When Ba4GeP (space group #123) is calculated with LDA, the volume is 36.9 Å³/atom.

When Si4GeSn3 (space group Cmm2) (+4.5% biaxial strain in the (001) plane) is calculated with GFN1-xTB (tight binding), the volume is 26.3 Å³/atom.

When Ni2Co2AgNb (space group #44) is calculated with HSE06 (remark: doubtful), the volume is 13.2 Å³/atom.

When LaCaSe2 (space group #123) is calculated with MACE-MPA-0 (machine-learned potential), the volume is 27.5 Å³/atom.

We ran HSE06 on ZnK2MgH5F (space group #107) and found that its volume is 12.6 Å³/atom.

We ran HSE12 on NbRh3 (space group Pm-3m) (+1.5% biaxial strain in the (110) plane) and found that its volume is 14.4 Å³/atom. In experiments on unstrained NbRh3 (Pm-3m), the volume is 14.43 Å³/atom (diffraction).

We ran PET-OMAD-S+D3(BJ) (machine-learned potential) on ZnBaO2 (space group #63) and found that its volume is 14.8 Å³/atom. As measured, ZnBaO2 (P3121) has a volume of 16.84 Å³/atom (diffraction).

When ordered Sr0.5Ca1.5As (space group #71) is calculated with r²SCAN+D4, the volume is 28.4 Å³/atom.

We ran LDA on Fe2YGe2 (space group #139) (remark: doubtful) and found that its volume is 15.1 Å³/atom.

We ran r²SCAN-L on D019 Ir3W and found that its volume is 14.7 Å³/atom. When it is measured, the volume is 14.35 Å³/atom (diffraction).

We ran r²SCAN on ordered Mg0.5Zn0.5Se (space group #115) and found that its volume is 24.4 Å³/atom.

When Al2ZnNi3 (space group #123) is calculated with HISS, the volume is 11.6 Å³/atom.